First-principles data

## triclinic CuWO4 [P-1], -1.2% biaxial strain in the (001) plane
r²SCAN results
volume: 11.0 Å3/atom
experiment: unstrained CuWO4 (P-1): volume 11.10 Å³/atom (diffraction)

## Cr8Ru [No. 139], -1.5% (001) biaxial strain
PBEsol results
volume: 11.2 Å3/atom